First-principles data

formula	experiment	method	formation energy [eV per atom]
C15 MgZn2	MgZn2 (P63/mmc): formation enthalpy -32.7 kJ/mol (298 K, tin solution calorimetry)	r²SCAN	-0.15